At the PET-OMat-S (machine-learned potential) level, V4W (R-3m) (remark: without LO-TO splitting) shows a top zone-centre optical mode of 242 1/cm.
At the DFT (LDA) level, CGe2Si5 (I-42m) shows an average volume per atom of 17.1 Å^3/atom.
At the DFT-PBEsol level, Hf3AgCu2 (P4/mmm) shows a lowest zone-center optical phonon frequency (negative if imaginary) of 59.40 1/cm.
According to PBEsol+D3(BJ), Li10N3Br (P-6m2) (+2% biaxial strain in the (0001) plane) has an energy relative to the unstrained structure of 3.562 meV per atom and a mean biaxial stress (tension positive) of 2.409 GPa.
At the DFT-HSE06 level, Cd7Se6Te (R3m) shows a calculated minimum direct energy gap of 0.816 eV and a hole effective mass (harmonic mean over directions) of 0.341 m_0.
According to mTASK, HgZn5S4Se2 (P3m1) has a calculated minimum direct energy gap of 2.214 eV.
According to MACE-MPA-0 (machine-learned potential), CrAg8 (I4/mmm) has a lowest zone-center optical phonon frequency (negative if imaginary) of 84.58 1/cm.
At the r2SCAN+D3(BJ)-ATM level, 2H-CuAlO2 (P63/mmc) (-1.2% equibiaxial strain in (11-20)) shows an average volume per atom of 9.7 Å^3/atom. When unstrained CuAlO2 (P63/mmc) is measured, the volume is 9.99 Å³/atom (diffraction).
According to DFT-PBEsol, Sc2GaAlN4 (P4/mmm) (+2.4% (001) biaxial strain, out-of-plane dimension fixed) has a calculated minimum direct energy gap of 0.677 eV.
At the DFT-PBEsol level, NiCuSb2 (P-3m1) (+2% equibiaxial strain in (11-20)) (remark: without LO-TO splitting) shows a top zone-centre optical mode of 217 1/cm.
According to HSEsol, CaLaPdZn2 (Imm2) has an average volume per atom of 22.2 Å^3/atom.
According to TM, NbTiN (P31m) has an electronic density of states near the Fermi level (within about 0.2 eV) of 0.453 states/eV per atom.